Calculated properties

Q: What does rev-vdW-DF2 give for TaW (space group Cmmm, No. 65) ((001)-plane biaxial strain: +2.4%)?
A: The minimum optical phonon frequency ω<sub>min</sub> at the Γ point (imaginary modes negative) is 143.0 cm-1.

Q: What does r²SCAN give for γ-molybdenum monocarbide (space group P-6m2, No. 187) (at p = 10 GPa)?
A: The volume per atom is 10.1 Å³ per atom.

Task: estimate the LDA result for CuAlCl<sub>2</sub>Br<sub>2</sub> (space group Cm, No. 8) (remark: doubtful).
Answer: hole effective mass (harmonic mean over directions) 2.242 m_e

Task: estimate the PBEsol result for Cu2InAlO4 (space group C2/m) (+1% uniaxial strain along [100], other dimensions held).
Answer: m<sub>e</sub>* 0.51 m_e

Task: estimate the PBE result for InSc<sub>3</sub>AlN<sub>5</sub> (space group R3m, No. 160).
Answer: m<sub>e</sub>* 0.48 m_e

Task: estimate the PBEsol result for MgCd<sub>3</sub>S<sub>4</sub> (space group R3m, No. 160) (+2.4% [0001] uniaxial strain).
Answer: theoretical energy gap 1.27 eV

Q: What does LAK give for Ba<sub>2</sub>AlTaO<sub>6</sub> (barium aluminum tantalate) (space group P4/mmm, No. 123)?
A: The E<sub>form</sub> is -3.28 eV per atom.

Q: What does RPBE give for Cd3Ge (space group Fm-3m) (remark: doubtful)?
A: The mean density of states in a window of roughly ±0.2 eV centred on E<sub>F</sub> is 0.359 states/eV per atom and the average band velocity magnitude at E<sub>F</sub> is 8.095 10⁵ m/s.

Task: estimate the PBE result for GaBi (gallium bismuthide) (space group P4/nmm, No. 129) (same cell size and shape as InBi).
Answer: theoretical energy gap 0.00 eV

Task: estimate the PBE result for BaSrCa<sub>2</sub>Ti<sub>4</sub>O<sub>12</sub> (space group I4/mmm, No. 139) ((001)-plane biaxial strain: +1%) (remark: doubtful).
Answer: hole effective mass (harmonic mean over directions) 1.216 m_e

Experimentally, Fe (Im-3m) has a saturation moment per atom of 2.2 μB (bulk).
Task: estimate the rVV10 result for bcc Fe (space group Im-3m).
Answer: net magnetization 2.11 Bohr magnetons per atom

When NbIr (P4/mmm) is measured, the volume is 15.67 Å³/atom (diffraction).
Q: What does PBEsol give for NbIr (space group Pmma, No. 51)?
A: The volume per atom is 15.6 Å³ per atom.

Task: estimate the PBE result for Ru<sub>6</sub>Rh<sub>7</sub>Co (space group P3m1, No. 156).
Answer: net magnetization 0.11 Bohr magnetons per atom

Q: What does SevenNet-l3i5 (machine-learned potential) give for Al2SnO5 (space group P-1) (-1.6% biaxial strain in the (001) plane)?
A: The volume per atom is 10.7 Å³ per atom.

In experiments on unstrained Na2CO3 (C2/m), the volume is 11.39 Å³/atom (110 K, diffraction).
Q: What does PBE give for Na2CO3 (space group C2/m) (+2% biaxial strain in the (010) plane)?
A: The volume per atom is 12.3 Å³ per atom.

Q: What does LDA give for Sn<sub>2</sub>GeSi (space group P2<sub>1</sub>/m, No. 11)?
A: The theoretical smallest direct gap is 0.170 eV.